Calculated properties

We ran optB86b-vdW on Re₄Sb₂Se₁₁ (space group P1, No. 1) and found that its density is 7.34 g/cm³ and its energy above competing phases is 46 meV/atom. When iron titanium oxide (Fe₂₁Ti₉O₄₀) (space group P1, No. 1) (element: Fe) is calculated with PBEsol+U+V (U and V by linear response), the largest moment of an atom by PBEsol+U+V is 3.91 μB. When B2CO (space group Pmn21) is calculated with HSE06, the calculated band gap is 2.67 eV. When Mo3Mn2C (space group P21) is calculated with r2SCAN, the formation energy is 0.14 eV per atom. When NaAlH₄ (sodium alanate) (space group P2₁/c, No. 14) is calculated with r²SCANh, the volume is 10.0 Å³ per atom. In the lab, NaAlH4 (I41/a) shows a volume of 11.92 Å³/atom (diffraction). We ran r2SCAN on the (211) surface of zirconium manganese silicide (Zr₄MnSi) (space group P4/mcc, No. 124) and found that its work function is 3.90 eV. We ran r²SCAN with spin-orbit coupling on SrAs₃ (strontium triarsenide) (space group C2/m, No. 12) and found that its inversion energy by r2SCAN (negative if inverted) is -0.44 eV. We ran r²SCAN+rVV10 on Ta2NO7 (space group P-1) and found that its formation energy is -2.22 eV per atom.